{"formula": "Tl2HoInS4", "sg": "R-3m", "xc": "HSE06", "remark": "4f levels left out", "computed least direct gap [eV]": 2.24, "computed band gap with spin-orbit coupling [eV]": 1.54}
{"formula": "(111)-oriented SrMgCdP₂ surface", "sg": "C2/m", "xc": "PBEsol", "ionization potential [eV]": 3.89}
{"formula": "K₄Mg₂SiAs₄", "sg": "I-42m", "xc": "HSE06", "computed least direct gap [eV]": 2.42}
{"formula": "Na2Hf2Ti2O9", "sg": "P-3c1", "xc": "r2SCAN", "bulk modulus [GPa]": 103}
{"formula": "TiMn6Al5", "sg": "Immm", "xc": "r2SCAN", "net magnetic moment [μB per atom]": 1.52}
{"formula": "Na₂CaBr₄", "sg": "I4/mmm", "xc": "r²SCAN+rVV10", "bulk modulus [GPa]": 23}
{"formula": "MgBr2", "sg": "P-3m1", "xc": "r²SCAN+rVV10", "volume [Å³ per atom]": 26.5}
{"formula": "La₄MgSb₅", "sg": "I4/m", "xc": "r2SCAN", "net magnetic moment [μB per atom]": 0.00}
{"formula": "Na₂Sc₆Hf₃N₆", "sg": "P6₃/mmc", "xc": "r²SCAN+rVV10", "remark": "the magnetic order is undecided", "net magnetic moment [μB per atom]": 0.00}
{"formula": "NiTc₂O₈", "sg": "P-3", "xc": "r²SCANh", "formation energy [eV per atom]": -1.46}
{"formula": "ScSeS", "sg": "Pnma", "case": "(112) surface", "xc": "r²SCAN+rVV10", "remark": "perhaps lowered by a distortion", "surface energy [J/m²]": 0.19}
{"formula": "Ba₂CuRuO₆", "sg": "P4/mmm", "xc": "r2SCAN", "volume [Å³ per atom]": 13.1}
{"formula": "(101)-oriented Co₃In₆Te surface", "sg": "I4/mmm", "xc": "r2SCAN", "surface energy [J/m²]": 0.84}
{"formula": "Ti₂CoSi₂", "sg": "C2/m", "xc": "r2SCAN", "density [g/cm³]": 5.08, "energy above competing phases [meV/atom]": 23, "cohesive energy [eV/atom]": 5.44, "states at Fermi level [per eV per atom]": 0.47}
{"formula": "Li₈InO₆", "sg": "R-3", "xc": "r2SCAN", "volume [Å³ per atom]": 8.9}
{"formula": "Sc2Ta3Hg2C4", "sg": "P63/mmc", "case": "(0001) surface", "xc": "the study of adsorption in HSE06+D4 (starting from r²SCAN's structures)", "adsorption energy of O by HSE06+D4 [eV]": 1.77}
{"formula": "half-Heusler MnNiSb", "sg": "F-43m", "xc": "r2SCAN", "volume [Å³ per atom]": 17.0, "observed": "volume = 17.29 Å³/atom (diffraction)"}
{"formula": "AgMg2AlS4", "sg": "I-4", "xc": "HSE06", "computed least direct gap [eV]": 3.54}
{"formula": "PdO₂", "sg": "Pnnm", "xc": "r²SCAN+rVV10", "shear modulus [GPa]": 55, "Young's modulus [GPa]": 139}
{"formula": "Cu₂Nb₂Se₃S", "sg": "P2₁/m", "xc": "r²SCAN+rVV10", "net magnetic moment [μB per atom]": 0.00}
{"formula": "TlLa₂BiO₇", "sg": "Imma", "xc": "r2SCAN", "volume [Å³ per atom]": 15.2}
{"formula": "ScZrRe3Al", "sg": "P63mc", "case": "(0001) surface", "xc": "PBEsol", "surface energy [J/m²]": 2.36}
{"formula": "Ca2B2S5", "sg": "C2/c", "xc": "HSE06", "computed least direct gap [eV]": 3.73, "density [g/cm³]": 2.55, "energy above competing phases [meV/atom]": 39}
{"formula": "KSn₂Sb₂", "sg": "R-3m", "xc": "r²SCAN+rVV10", "density [g/cm³]": 5.21, "energy above competing phases [meV/atom]": 23, "cohesive energy [eV/atom]": 2.95, "states at Fermi level [per eV per atom]": 0.44}
{"formula": "Ca₃Ag₂Sn₂P₄", "sg": "P-3m1", "xc": "r²SCAN+rVV10", "density [g/cm³]": 4.49, "energy above competing phases [meV/atom]": 67, "cohesive energy [eV/atom]": 3.79, "states at Fermi level [per eV per atom]": 0.11}
{"formula": "Rb4La4Ta6ReSbO28", "sg": "P1", "xc": "r²SCANh", "net magnetic moment [μB per atom]": 0.00}
{"formula": "Y₂MnIr₅B₂", "sg": "P4/mbm", "xc": "r2SCAN", "bulk modulus [GPa]": 208}
{"formula": "Cs₂Ni₃In₅", "sg": "R-3m", "xc": "r²SCAN+rVV10", "volume [Å³ per atom]": 34.1}
{"formula": "NbSbO4", "sg": "Pna21", "xc": "r2SCAN", "shear modulus [GPa]": 43, "Young's modulus [GPa]": 107}
{"formula": "Cs₃B₁₁CH₂", "sg": "I4mm", "xc": "r²SCAN+rVV10", "shear modulus [GPa]": 31, "Young's modulus [GPa]": 80}
{"formula": "KPb₂BiSe₄", "sg": "C2/m", "xc": "r²SCAN+rVV10", "shear modulus [GPa]": 22, "Young's modulus [GPa]": 55}
{"formula": "(001)-oriented K₂AgNbS₄ surface", "sg": "Fddd", "case": "against: InP", "xc": "HSE06, as a correction to r²SCAN+rVV10", "remark": "about 0.7 eV less on a face of like energy", "ionisation energy by HSE06 [eV]": 5.50, "electron affinity by HSE06 [eV]": 2.43}